Q: What does r2SCAN+SOC give for the (100) surface of Sr2Cu2Zn (Immm) (4.2 Å film) (remark: doubtful)?
A: The workfunction is 2.45 eV.

Q: What does r2SCAN give for HfNb4MoN6 (#146)?
A: The cell parameter a is 5.148 Å and the c lattice constant is 16.76 Å.

Q: What does r2SCAN give for the (100) surface of Ir4Al (I4/m) (9.0 Å film)?
A: The average nearest-neighbor distance is 2.596 Å, the film thickness (nucleus to nucleus) is 8.160 Å and the shortest interatomic contact is 2.562 Å.

Task: estimate the r2SCAN+rVV10 result for neutral Pt_In in V6PtIn (#200) (periodic cell with 32 atoms).
Answer: DOS within ~0.4 eV of E_F 1.132 states/eV per atom

Task: estimate the HSE06 result for neutral Cu_Ga (5-fold site) in Y2Pd4CuGa3 (#115) (periodic cell with 40 atoms).
Answer: DOS within ~0.4 eV of E_F 0.401 states/eV per atom

Q: What does PBEsol give for the (010) surface of SnO (P212121) (10.9 Å film)?
A: The computed band gap is 1.32 eV.
Experimentally, bulk SnO (P4/nmm) has a band gap of 0.7 eV.

Q: What does vdW-DF give for a (001) film of NbIr (about 10 Å thick, with V for the outermost Nb)?
A: The DOS within ~0.2 eV of E_F is 1.072 states/eV per atom.

Q: What does r2SCAN give for the CsCuSe(100) surface (#63) (8.2 Å thick film)?
A: The conduction band minimum below the vacuum level is 2.24 eV.

Q: What does r2SCAN give for Pb_In (16-fold site) in In6Al7 (#166) (substitution level 1/24)?
A: The mean dopant–neighbour distance over the 16 closest atoms is 3.380 Å and the change in average atomic volume is 0.727 %.

Task: estimate the MACE-MPA-0 (machine-learned potential) result for the Ag2SiAs2(110) surface (#122) (12.0 Å thick film).
Answer: surface energy 0.39 J/m^2

Q: What does r2SCAN+SOC give for Pb_Sb (4-fold site) in BaPd2Sb2 (#129) (substitution level 1/12) (remark: doubtful: it includes the strain energy of another functional's geometry)?
A: The substitutional energy is 0.45 eV.

Q: What does PBEsol give for Mg4ZnCdO6 (#5)?
A: The CBM effective mass is 0.27 m_e.

Task: estimate the SevenNet-l3i5 (machine-learned potential) result for rock-salt ZnO (Fm-3m).
Answer: B_0 172 GPa
In the lab, it shows a bulk modulus of 191 GPa (powder, 300 K, X-ray P-V-T Birch-Murnaghan fit).

Task: estimate the r2SCAN result for the YPd2Ga(100) surface (#62) (10.9 Å thick film).
Answer: average nearest-neighbor distance 2.621 Å, film thickness (nucleus to nucleus) 9.753 Å and shortest interatomic contact 2.484 Å

Q: What does LDA give for Ca_Y (site 1 of 3) in Y3Sc2In2N7 (#160) (substitution level 1/9) (remark: doubtful: it includes the strain energy of another functional's geometry)?
A: The substitutional energy is 2.33 eV.

Task: estimate the PBEsol result for Mg2Zn4GeO8 (#139).
Answer: B_0 158 GPa

Task: estimate the HISS result for neutral v_Se (site 2 of 3) in a sheet of WMoSSe3 (periodic cell with 36 atoms) (remark: doubtful).
Answer: ionization energy 6.12 eV

Q: What does PET-MAD-S 1.6 (machine-learned potential) give for Ta8CuAuGa2 (#89)?
A: The average volume per atom is 16.9 A^3/atom.

Task: estimate the r2SCAN result for Tl2TcFCl5 (#107) (remark: doubtful: the average over energy may be far from the value at the Fermi level itself, and can even change the other way).
Answer: DOS within ~0.4 eV of E_F 0.835 states/eV per atom

Q: What does HSE06 give for the (110) surface of Cs2NaFeCl6 double perovskite (Fm-3m) (14.5 Å film)?
A: The maximum atom-resolved spin moment is 4.192 μ_B.

Task: estimate the r2SCAN result for a sheet of KOsOCl4 (C2/m) (2 layers).
Answer: DOS within ~0.2 eV of E_F 0.580 states/eV per atom

Task: estimate the PBEsol result for the ordered YGa0.2Al0.8(110) surface (#123) (10.1 Å thick film).
Answer: DOS within ~0.2 eV of E_F 0.600 states/eV per atom

Task: estimate the MACE-MPA-0 (machine-learned potential) result for BaCuAs (I41md).
Answer: E_form -0.73 eV/atom

Q: What does PBEsol give for Cr_V in wakefieldite (YVO4) (substitution level 1/8)?
A: The substitutional energy is 2.58 eV.